First-principles data

rSCAN run on AlFeBi2O6 [C2/m] (remark: doubtful: the result may owe much to the strain of another method's geometry) finished: density of states within about 0.2 eV of the Fermi level = 0.129 states/eV per atom, spin polarisation near the Fermi level = -48.65 %, largest spin moment on one atom = 3.897 μB
PBEsol run on NiTi3Si4 [Pm], [010] axis strained uniaxially by +0.5% finished: density of states within about 0.2 eV of the Fermi level = 0.475 states/eV per atom
PBEsol run on HfZnP2 [R3m], pressurized to 4 GPa finished: volume = 20.9 Å³ per atom
r²SCAN run on Pb2Ge5Si5 [P3m1], +1.6% biaxial strain in the (0001) plane, other dimensions held finished: theoretical band gap = 0.00 eV
PBEsol run on BaH2GeO4 [I-42d] finished: theoretical smallest direct gap = 4.384 eV
r²SCAN run on Mn3MoGe4 [R3] finished: density of states within about 0.2 eV of the Fermi level = 0.519 states/eV per atom, spin polarisation near the Fermi level = 4.43 %, largest spin moment on one atom = 2.898 μB
r²SCAN run on In3GaAsSb3 [Pmm2], +3.6% shear strain between [100] and [010] finished: energy relative to the unstrained cell = 2.100 meV/atom, shear stress = 0.603 GPa
PBE run on AlGaSe3 [C2/m], pressurized to 0.5 GPa finished: longest distance from Se to its first shell of neighbours = 2.641 Å, change in volume = -0.860 %
PBEsol run on beta-cobalt (remark: doubtful) finished: volume = 9.9 Å³ per atom [experiment: volume 11.13 Å³/atom (diffraction)]
r²SCAN run on GeSi7 [Pm], in the PbSi7 lattice finished: elastic Debye temperature = 576.4 K
PBE run on Sn2Pb7Si [R3m] finished: density = 7.145 g/cm³, mean distance to the nearest neighbour = 2.902 Å, lattice constant a = 4.813 Å, lattice constant c = 59.63 Å, mean distance from the Pb site to its 4 nearest neighbours = 2.987 Å
PBEsol run on FeMnBa2O6 [P4/mmm], [100] axis strained uniaxially by -0.8% (remark: doubtful: differences from other cells or methods may come from unequal k-meshes, smearings or other settings) finished: largest spin moment on one atom = 2.802 μB
PET-OMat-S (machine-learned potential) run on Ti4Ni3P8 [P-4m2], -0.8% biaxial strain in the (001) plane finished: volume = 13.4 Å³ per atom
PBEsol run on Ti2Si3C3Sn2 [R3m] finished: density of states within about 0.2 eV of the Fermi level = 0.498 states/eV per atom
LDA run on InSc2YN4 [P4/mmm] finished: formation energy = -1.61 eV per atom
PBEsol run on TaWCo6 [P4/mmm], -3.6% biaxial strain in the (001) plane finished: strain normal to the (001) plane = 3.482 %